Computed values

HSEsol run on gamma-AgI finished: a = 6.495 angstrom; vs observed: a = 6.47 Å (cF8)
r2SCAN+D3 run on orthorhombic In1 Na1 O6 Te2 (space group No. 61) finished: a = 8.225 angstrom, unit-cell edge length b = 13.559 angstrom, unit cell dimension c = 10.639 angstrom; vs observed: a = 8.265, b = 13.568, c = 10.673 Å (298 K, diffraction, on the paper's own axes)
hybrid DFT (HSE06) run on bismuthinite (Bi2S3) (space group No. 62), lattice parameters and atomic positions from r2SCAN+rVV10 finished: calculated E_g = 2.0 eV; vs observed: band gap = 1.3 eV (orthorhombic)
revTPSS run on cubic CoO (space group No. 225) finished: calculated minimum vertical gap between the valence and conduction bands = 1.09 eV
B3LYP run on GdScS3 (space group Pnma) (remark: in its own antiferromagnetic order) finished: magnetic moment per atom = 0.0 μB/atom
PBE+D3 run on dwornikite (NiSO4·H2O) (remark: D3 may have made this false) finished: spin moment per Ni atom = 1.59 Bohr magnetons
r2SCAN+D4, Reuss's bound, as under hydrostatic pressure run on CoBr2 (space group P-3m1) finished: bulk modulus K = 19 GPa; vs observed: bulk modulus = 24.9 GPa
PBE+D3 run on monoclinic B3 Cd4 Lu1 O10 (space group No. 8) finished: calculated E_g = 2.0 eV